First-principles data

When Cd$_{6}$BeS$_{3}$Te$_{4}$ [R3m, no. 160] is calculated with r2SCANh, the theoretical E$_{g}$ (direct) is 1.030 eV. When Ta5Nb4 [I4/mmm] (-1.5% uniaxial strain along [001]) is calculated with GGA-PBEsol, the mean density of states in a window of roughly ±0.2 eV centred on E$_{F}$ is 1.351 states/eV per atom, the elastic strain energy is 1.961 meV/atom and the uniaxial stress σ (positive in tension) is -2.346 GPa. We ran LDA on CaRhBr$_{6}$ [R$\bar{3}$, no. 148] (remark: doubtful: it includes the strain energy of another functional's geometry) and found that its formation enthalpy is -1.32 eV per atom. As measured, YAl3B4O12 (R32) at ambient pressure has an optical gap of 7.29 eV (vacuum-ultraviolet transmission cutoff). We ran HSE on YAB (YAl$_{3}$B$_{4}$O$_{12}$) (at 4 GPa) and found that its theoretical E$_{g}$ (direct) is 7.522 eV. When K$_{2}$SCl$_{4}$I$_{2}$ [I4/mmm, no. 139] is calculated with LDA, the CBM effective mass is 0.21 mₑ. When MgCd$_{3}$Se$_{3}$Te [Amm2, no. 38] (on the lattice of MgZn3Se3Te) is calculated with HSEsol (remark: doubtful: a control may not isolate what it is meant to, or may not be quite as described), the theoretical E$_{gap}$ is 1.59 eV. When RuAg$_{2}$Cu$_{3}$ [P3m1, no. 156] (+1.2% biaxial strain in the (0001) plane) is calculated with r²SCAN (remark: doubtful), the max. atomic spin moment m$_{s}$ is 1.079 μ_B. We ran r2SCAN+D3(BJ) on Ni$_{2}$CuSe$_{6}$ [C2/m, no. 12] and found that its mean density of states in a window of roughly ±0.2 eV centred on E$_{F}$ is 0.444 states/eV per atom. When MoRu5 [Cmmm] (+1% biaxial strain in the (001) plane) is calculated with GGA-PBEsol, the mean density of states in a window of roughly ±0.2 eV centred on E$_{F}$ is 1.091 states/eV per atom, the elastic strain energy is 3.444 meV/atom and the mean in-plane stress (negative in compression) is 4.421 GPa. We ran GGA-PBEsol on ZrScTi$_{2}$V$_{2}$Ru$_{2}$ [P$\bar{4}$m2, no. 115] and found that its formation enthalpy is -0.19 eV per atom. When C$_{10}$H$_{4}$Cl$_{2}$N$_{2}$S [P$\bar{1}$, no. 2] (at 6 GPa) is calculated with r2SCAN+D3(BJ) (remark: doubtful), the harmonic mean of the directional hole effective masses is 0.895 mₑ. Experiment gives Te (P3121) a volume of 34.00 Å³/atom (diffraction). When tellurium [R$\bar{3}$, no. 148] is calculated with PET-OMAD-S (machine-learned potential), the mean atomic volume is 32.9 Å³ per atom. We ran GGA-PBEsol on MnCu$_{3}$ [Pm$\bar{3}$m, no. 221] (remark: not the ground state) and found that its formation enthalpy is 0.17 eV per atom. When V$_{3}$RhPt$_{4}$ [Amm2, no. 38] (at 16 GPa) is calculated with GGA-PBEsol, the mean atomic volume is 13.2 Å³ per atom. When BaCaCu$_{8}$P$_{4}$ [C2/m, no. 12] is calculated with r²SCAN, the mean density of states in a window of roughly ±0.4 eV centred on E$_{F}$ is 0.340 states/eV per atom. We ran r²SCAN on Ni$_{8}$Zn$_{5}$HgGe$_{2}$ [Cmmm, no. 65] and found that its a is 6.446 Å, its b is 10.89 Å, its c-axis lattice parameter is 5.588 Å, its mass density is 9.671 g/cc, its average nearest-neighbor distance ⟨d$_{NN}$⟩ is 2.478 Å and its minimum first-shell coordination distance d$_{min}$ of Ni is 2.445 Å. When Fe$_{5}$Ir$_{4}$ [I4/mmm, no. 139] (+3.6% shear strain between [110] and [001]) is calculated with r²SCAN (remark: not the ground state), the magnetic moment is 1.55 μB/atom. When CaCdNb4O12 [C2/m] (-0.5% uniaxial strain along [010]) is calculated with r²SCAN, the theoretical E$_{g}$ (direct) is 3.768 eV. When Y3Ni2MnAl3 [P-62m] (spins parallel) is calculated with GAM, the magnetic moment is 0.40 μB/atom. When CoCu$_{3}$ [Cmmm, no. 65] (on the lattice of CoPt3) is calculated with r²SCAN, the theoretical E$_{gap}$ is 0.00 eV. When CePt [Cmcm] (+3.6% uniaxial strain along [100], other dimensions held) is calculated with GGA-PBEsol, the mean density of states in a window of roughly ±0.2 eV centred on E$_{F}$ is 3.456 states/eV per atom, the Fermi-surface average of v$_{F}$ is 1.149 10⁵ m/s, the electron spin polarization in an energy window around E$_{F}$ is 56.50 %, the max. atomic spin moment m$_{s}$ is 0.444 μ_B, the elastic strain energy is 12.08 meV/atom and the uniaxial stress σ (positive in tension) is 4.645 GPa. We ran WC on Cu$_{2}$MnSiS$_{3}$Se [Cm, no. 8] (at 2.5 GPa) and found that its magnetic moment is 0.62 μB/atom. When TaPd$_{2}$Cu [I4/mmm, no. 139] is calculated with r²SCAN, the K$_{0}$ is 218 GPa. We ran HSE06+BSE on KYO$_{2}$ [P6$_{3}$/mmc, no. 194] (at 10 GPa) and found that its lowest direct exciton binding energy is 0.649 eV and its BSE refractive index at 589 nm is 1.995.